First-principles data

formula, space group, case, functional, remark, result, measured
nantokite (CuCl), -, -, DFT-LDA, -, Poisson's ratio (Hill) 0.427; longitudinal sound velocity vl (polycrystalline) 4.425 km/s; aggregate shear-wave velocity VS 1.581 km/s; elastic-constant Debye temperature TD 205.1 K, "Poisson's ratio = 0.396 (zincblende, Hill average from single-crystal stiffnesses, ultrasonic pulse), longitudinal speed of sound = 3.512 km/s (zincblende, Hill average from single-crystal stiffnesses, ultrasonic pulse), transverse speed of sound = 1.456 km/s (zincblende, Hill average from single-crystal stiffnesses, ultrasonic pulse), Debye temperature = 180.4 K (from elastic constants)"
cubic KCdF3, Pm-3m, -, DFT (PBEsol), without LO-TO splitting, highest phonon wavenumber at q = 0 (without LO–TO splitting) 438 cm^-1, -
ordered TiSi0.5Ge1.5, C2, [001] axis strained uniaxially by -1%, DFT (PBEsol), -, "near-Fermi-level density of states (DOS, window half-width ≈ 0.2 eV) 0.360 states/eV per atom", -
BaPd2P2, P4/mmm, -, PET-OMat-S (machine-learned potential), -, V/N 21.3 A^3/atom, -
KCaCO3F, P-6m2, -2% biaxial strain parallel to (0001), vdW-DF-cx, -, average electron effective mass 0.61 m_e, -
BeS, F-43m, on the lattice of BeSe, PET-MAD-S 1.6 (machine-learned potential), without LO-TO splitting, highest phonon wavenumber at q = 0 (without LO–TO splitting) 438 cm^-1, -
CsTi2CP, P4mm, -, DFT (PBE), doubtful: it includes the strain energy of another functional's geometry, formation enthalpy -0.44 eV/atom, -
Sb, Im-3m, -, DFT-LDA, -, V/N 26.0 A^3/atom, "Sb (R-3m): volume = 29.96 Å³/atom (4 K, diffraction)"
GaInPSb, C2/m, -, PET-OMat-S (machine-learned potential), -, formation enthalpy 0.13 eV/atom, -
Fe3PtNi8 intermetallic, Pmmm, +3% biaxial strain parallel to (001), DFT (PBEsol), -, "near-Fermi-level density of states (DOS, window half-width ≈ 0.4 eV) 0.938 states/eV per atom; spin polarization near EF -57.01 %; maximum site-projected spin moment 2.905 μB; strain-induced change in total energy 14.57 meV per atom; ⟨σ∥⟩ (tension positive) 6.732 GPa", -
bismuth telluride Bi2Te3, R-3m, -, GW (G0W0@PBEsol), -, calculated E_gap 0.47 eV, band gap = 0.15 eV (tellurobismuthite)
ordered Cs0.75Rb1.25O, Cm, "42% unlike-species pairs, Cm ordering", SevenNet-0 (machine-learned potential), doubtful: it relaxed to a cell whose proportions differ from the given one's by over 8%, relative energy taking the Cm atomic ordering with 58% unlike-species pairs as zero 0.168 meV per atom, -
Cs3Cl2Br, P-3m1, -, DFT (PBE), -, lowest zone-center optical phonon frequency (negative if imaginary) 47.23 cm^-1; ⟨ε∞⟩ 2.797; polarization-averaged long-wavelength refractive index 1.673; birefringence (ne − no) 0.000, -
titanium silicide TiSi2, Fm-3m, -, DFT (PBEsol), doubtful: the cell is unstable against strain in DFT, elastic stiffness constant C11 2.43 GPa; elastic stiffness constant C12 146.5 GPa; elastic stiffness constant C44 -56.16 GPa, -
In4NSb3, P-4m2, -, PBE+D3(BJ), -, calculated E_gap 0.00 eV, -
zirconium tungsten telluride ZrWTe8, P422, "+3.6% (001) biaxial strain, out-of-plane dimension fixed", PET-MAD-S 1.6 (machine-learned potential), -, strain-induced change in total energy 17.80 meV per atom; ⟨σ∥⟩ (tension positive) 2.088 GPa, -
hafnium tantalum niobium carbide HfTa2NbC4, Cm, -1.5% biaxial strain parallel to (001), r2SCAN meta-GGA, -, a-axis lattice constant 10.42 angstrom; cell parameter along the b axis 3.138 angstrom; cell length c 5.565 angstrom; D_calc 12.63 g/cm3; average nearest-neighbor distance 2.218 angstrom; shortest C–neighbor distance in the first coordination shell 2.204 angstrom, -
MoCoIr intermetallic, Imma, -, r2SCAN meta-GGA, -, "near-Fermi-level density of states (DOS, window half-width ≈ 0.2 eV) 0.991 states/eV per atom; spin polarization near EF -23.86 %; maximum site-projected spin moment 1.573 μB", -
cubic AlF3, -, -, DFT (PBE), without LO-TO splitting, highest phonon wavenumber at q = 0 (without LO–TO splitting) 629 cm^-1, -
Ge5C3, Pm, -, DFT (PBE), -, "near-Fermi-level density of states (DOS, window half-width ≈ 0.2 eV) 0.107 states/eV per atom", -
WMoP2I2, P-6m2, -, PBE+D3(BJ), -, "near-Fermi-level density of states (DOS, window half-width ≈ 0.2 eV) 0.566 states/eV per atom", -
cubic Cs3AlF6, -, [110] axis strained uniaxially by -0.5%, DFT (PBEsol), -, lowest zone-center optical phonon frequency (negative if imaginary) -47.86 cm^-1; ⟨ε∞⟩ 2.334; polarization-averaged long-wavelength refractive index 1.528, -
ordered Sn0.5Ge0.5, I-4m2, [110] axis strained uniaxially by +1.2%, DFT (PBE), -, calculated E_gap 0.00 eV, -
Ag3AuIn4N4I4, C2, -1.2% uniaxial strain along [010], DFT (PBEsol), -, strain-induced change in total energy 0.475 meV per atom; uniaxial stress (tension positive) -0.547 GPa, -
Al2B2SbP3, Fmm2, -, PET-OMat-S (machine-learned potential), -, formation enthalpy -0.08 eV/atom, -
barium calcium lead oxide BaCaPb2O6, P4/mmm, -, DFT (PBEsol), doubtful, "near-Fermi-level density of states (DOS, window half-width ≈ 0.2 eV) 0.116 states/eV per atom", -
zinc-blende InP, F-43m, "+2.4% uniaxial strain along [001], other dimensions held", DFT (PBEsol), without LO-TO splitting, highest phonon wavenumber at q = 0 (without LO–TO splitting) 289 cm^-1, "unstrained InP (zinc blende (B3), F-43m): highest zone-centre phonon = 306.9 cm⁻¹ (confocal micro-Raman)"
Au, Fm-3m, at 4 GPa, LDA+SOC, -, "near-Fermi-level density of states (DOS, window half-width ≈ 0.2 eV) 0.294 states/eV per atom; average electron speed at the Fermi level 12.98 10⁵ m/s", -
zinc iron cobalt oxide ZnFeCoO4, P4_122, -, PBE+U, -, V/N 10.4 A^3/atom, -
B20 PtAl, P213, at 2 GPa, RPBE, -, calculated E_gap 0.00 eV, "PtAl (P213) at ambient pressure: band gap = 0 eV (a metal, no gap)"
1T-SnSe2, P-3m1, +1.5% biaxial strain in the (0001) plane, SevenNet-0+D3(BJ) (machine-learned potential), -, lowest zone-center optical phonon frequency (negative if imaginary) 118.6 cm^-1, -
K2Sb2Al2O7, P-3m1, [1-100]–[0001] shear strain: +2.4%, DFT (PBEsol), without LO-TO splitting, highest phonon wavenumber at q = 0 (without LO–TO splitting) 987 cm^-1, -